Calculated properties

DFT-r2SCAN gives FrK₂AgAu₂Bi₂ in C2/m, #12 a volume per atom of 34.0 Å³ per atom.
In experiments on InN (P63mc), the volume is 15.39 Å³/atom (diffraction). DFT-r2SCAN predicts that InN in P42/mnm has a volume per atom of 16.4 Å³ per atom.
DFT-r2SCAN gives In₂SnSTe₂ in P3m1, #156 a volume per atom of 28.7 Å³ per atom.
As measured, CaH2 (Pnma) has a volume of 11.98 Å³/atom (diffraction). OFR2 gives hexagonal CaH₂ (relaxed from P63/mmc) a volume per atom of 10.8 Å³ per atom.
EAM (force field) gives Ta₃Pd₂ in I4/mmm, #139 ((100)-plane biaxial strain: +1.5%) a volume per atom of 17.4 Å³ per atom.
PET-OMat-S (machine-learned potential) gives Re₄Fe₂PtCo₃ in P4mm, #99 a volume per atom of 13.0 Å³ per atom.
DFT-HSE06 gives L12 AgCu₃ in Pm3̄m, #221 a volume per atom of 13.5 Å³ per atom.
DFT-HSE06 predicts that Ca2MgAu2 in Immm has a volume per atom of 25.0 Å³ per atom.
PET-MAD-S 1.6 (machine-learned potential) gives Mg₂TiSiN₄ in Pmn2₁, #31 a volume per atom of 11.5 Å³ per atom.
r2SCAN+SOC gives CaRh3Sn2 in P6/mmm a volume per atom of 19.7 Å³ per atom.
DFT-r2SCAN gives AlB₄P₅ in Imm2, #44 a volume per atom of 13.2 Å³ per atom.
AM05 gives GeSi₅ in P3̄m1, #164 a volume per atom of 20.5 Å³ per atom.
MACE-MPA-0 (machine-learned potential) gives Y4In2O in P21/m (+1% biaxial strain in the (001) plane) a volume per atom of 26.8 Å³ per atom.
DFT-HSE06 predicts that Rb₄Mg₂SnSi in Amm2, #38 has a volume per atom of 41.1 Å³ per atom.
MACE-MPA-0 (machine-learned potential) gives BaAu₂Si in P6₃/mmc, #194 a volume per atom of 25.4 Å³ per atom.
DFT-r2SCAN gives ZrRhAl₅ in P4/mmm, #123 ((100)-plane biaxial strain: -2.4%) a volume per atom of 16.2 Å³ per atom.
DFT-PBEsol predicts that Hg₂Mn₂SeTe₃ in P3m1, #156 has a volume per atom of 31.1 Å³ per atom.
In experiments on C4H8N10O8 (P-1), the volume is 9.79 Å³/atom (296 K, diffraction). r2SCAN+D3(BJ) gives C4H8N10O8 in P-1 a volume per atom of 9.5 Å³ per atom.
DFT-PBEsol predicts that Ni₃Zn in I4/mmm, #139 has a volume per atom of 10.9 Å³ per atom.
PET-OMAD-S (machine-learned potential) predicts that BaAl₂Ga₂O₇ in P6₃/m, #176 (under 4.5 GPa) has a volume per atom of 11.9 Å³ per atom.
optPBE-vdW gives AgCuHgGeTe4 in I-4 (-0.8% uniaxial strain along [110]) a volume per atom of 31.8 Å³ per atom.
DFT (LDA) gives RbMg₃CdP₃ in Pmm2, #25 a volume per atom of 22.9 Å³ per atom.
DFT-r2SCAN predicts that La3ZrIr2Rh2 in P4mm has a volume per atom of 21.6 Å³ per atom.
DFT-PBEsol predicts that CsK4LiBi2 in P3m1 has a volume per atom of 42.7 Å³ per atom.